Calculated properties

S2 Ta1 Te2 Ti1 [No. 12]
functional: PBE+D3(BJ)
mean interlayer distance: 6.434 Å

Ga1 O3 Sc1 [No. 12]
functional: DFT (PBE)
B0: 143 GPa

Al3 Ga6 In2 P12 Sb1 [No. 5]
functional: DFT (PBEsol)
remark: doubtful: the cell and its end members may not have kept one structure
mixing enthalpy with respect to Amm2 InGa2AlP4 and Amm2 SbGa2AlP4: 17.27 meV atom⁻¹

Mo1 S6 Se2 W3 [No. 8], nanosheet, 2-layer slab
functional: PBE+D3(BJ)
remark: doubtful
CBM effective mass: 0.71 m0

Ga1 Ir4 Sr2 Zr2 [No. 12]
functional: DFT (PBEsol)
DOS near EF (about ±0.4 eV): 0.597 states/eV per atom

Hf5 O16 Si2 Zr1 [No. 119]
functional: DFT (PBEsol)
volume: 10.3 Å3/atom

Hf3 Sb1 [No. 194], Pb substitutional on Sb, 1/6 substitution
functional: DFT (PBE)
a-axis lattice constant: 6.238 Å
lattice constant c: 5.152 Å
average distance from the dopant site to its 12 nearest neighbors: 3.164 Å
relative change in volume per atom: 0.603 %

L11 NiCu(10-10) surface [No. 166], 4.3 Å thick
functional: EAM (force field)
surface energy: 2.86 J m-2

Ni2Si [Pnma], (001) surface, 3.5 Å film
functional: PET-OMat-S (machine-learned potential)
surface energy: 2.02 J m-2

Mo2 Re1 S8 Ta1 [No. 25], Br substitutional on S (next to 1 Mo and 2 Ta), 1/16 substitution
functional: r²SCAN+D3(BJ)
a-axis lattice constant: 3.234 Å
b-axis lattice constant: 12.20 Å
lattice constant c: 5.549 Å
average distance from the dopant site to its 3 nearest neighbors: 2.614 Å
relative change in volume per atom: 1.627 %

FeNi4 [C2/m]
functional: DFT (PBE)
total magnetic moment per atom: 1.02 μB per atom
experimental value: Fe0.2Ni0.8 (alloy, Fm-3m): saturation moment per atom 1.03 μB (magnetisation)

CaO [I4/mmm], Na substituting for Ca, under +3% of biaxial strain in the (001) plane, 1 in 16
functional: DFT (PBE)
remark: doubtful
total magnetic moment per cell: 0.438 μ_B
largest atomic spin magnetic moment: 0.051 μ_B

Nb1 Se4 W1 [No. 187], neutral vacant Nb site, cell size N_atoms = 54
functional: r²SCAN+D3(BJ)
DOS near EF (about ±0.4 eV): 0.318 states/eV per atom

Al1 As3 Ga2(100) surface [No. 44], 6.0 Å thick
functional: DFT-LDA
ionization potential (IP): 5.37 eV

C15 ZrV2 [No. 227], Sc substitutional on Zr, 1/8 substitution
functional: r2SCAN meta-GGA
DOS near EF (about ±0.4 eV): 1.913 states/eV per atom

SnSiO4 [Pmn21]
functional: SevenNet-0 (machine-learned potential)
volume: 10.2 Å3/atom